Q: What does DFT-PBEsol give for AsBaP (P2_1/m, monoclinic)?
A: The volume is 26.0 Å³/atom.

Q: What does DFT (r2SCAN) give for Cl6CsNa2Rh (R-3, rhombohedral)?
A: The volume is 31.0 Å³/atom.

Q: What does MACE-MPA-0 (machine-learned potential) give for Ga5N3As2 (R3m) (at 2.5 GPa)?
A: The volume is 15.4 Å³/atom.

In experiments on unstrained CdS (P63mc), the volume is 25.12 Å³/atom (diffraction).
Task: estimate the DFT (r2SCAN) result for wurtzite CdS (P6_3mc, hexagonal) (-0.5% [1-100] uniaxial strain).
Answer: volume 25.4 Å³/atom

Task: estimate the DFT-PBEsol result for PbSi2CGe2 (Cm) (remark: doubtful: it relaxed to a cell whose proportions differ from the given one's by over 8%).
Answer: volume 20.2 Å³/atom

Task: estimate the DFT (r2SCAN) result for ordered Sr0.5Ca0.5S (R-3m, rhombohedral).
Answer: volume 25.4 Å³/atom

Task: estimate the TM result for AsCuSr (P6_3/mmc, hexagonal).
Answer: volume 21.7 Å³/atom

Q: What does HISS give for NiZn3 (I4/mmm, tetragonal)?
A: The volume is 12.8 Å³/atom.

As measured, As (R-3m) has a volume of 21.33 Å³/atom (78 K, diffraction).
Q: What does PET-OMAD-S (machine-learned potential) give for gray As (R-3m, rhombohedral)?
A: The volume is 20.7 Å³/atom.

Task: estimate the r2SCAN+SOC result for C6MoSi5 (P3m1, trigonal).
Answer: volume 10.8 Å³/atom

Task: estimate the DFT (r2SCAN) result for SrTe (P6_3/mmc, hexagonal).
Answer: volume 38.2 Å³/atom

Q: What does DFT (r2SCAN) give for AlCuMo (Imma, orthorhombic)?
A: The volume is 13.5 Å³/atom.

Q: What does DFT-PBEsol give for CdZnSeTe (P3m1)?
A: The volume is 28.1 Å³/atom.

As measured, unstrained SSn (Pnma) has a volume of 24.54 Å³/atom (diffraction).
Q: What does PET-OMat-S (machine-learned potential) give for orthorhombic SSn (Pnma, orthorhombic) (ε_biax = +3% in the (100) plane)?
A: The volume is 26.7 Å³/atom.

Task: estimate the PET-OMat-S (machine-learned potential) result for Cu2Nb6NiPt3 (C2/m, monoclinic).
Answer: volume 15.7 Å³/atom

Q: What does PET-OMat-S (machine-learned potential) give for ScNiAs (F-43m) (-0.5% biaxial strain in the (001) plane)?
A: The volume is 16.4 Å³/atom.

Q: What does DFT (LDA) give for ILiMgTe (R3m, rhombohedral)?
A: The volume is 31.7 Å³/atom.

Q: What does MACE-MPA-0 (machine-learned potential) give for ordered Mg0.75Hg0.25S (P-43m, cubic) (ε_biax = +3% in the (110) plane)?
A: The volume is 25.0 Å³/atom.

Q: What does DFT (r2SCAN) give for HfSiW (Pnma, orthorhombic)?
A: The volume is 16.4 Å³/atom.

Measurements on unstrained YNi2Si2 (I4/mmm) find a volume of 14.97 Å³/atom (diffraction).
Q: What does DFT-PBEsol give for YNi2Si2 (I4/mmm) (+1% biaxial strain in the (110) plane)?
A: The volume is 14.7 Å³/atom.

Q: What does PET-MAD-S 1.6+D3(BJ) (machine-learned potential) give for ordered Ba0.25Sr0.5Ca0.25S (P2/m, monoclinic)?
A: The volume is 27.5 Å³/atom.

Q: What does r2SCAN+rVV10 give for PbSe2Te2Zn3 (R3m, rhombohedral)?
A: The volume is 28.3 Å³/atom.

Task: estimate the vdW-DF3-opt1 result for SeSiZr3 (Cmcm, orthorhombic) (ε_biax = +0.8% in the (001) plane).
Answer: volume 20.6 Å³/atom

Task: estimate the DFT (LDA) result for ordered Cd0.5Hg0.25Mg0.25Te (Pmm2, orthorhombic).
Answer: volume 32.6 Å³/atom